Experiment gives YTaO4 (P2/c) a volume of 12.25 Å³/atom (diffraction). At the SevenNet-0 (machine-learned potential) level, M'-type yttrium orthotantalate shows a volume per atom of 12.7 A^3/atom.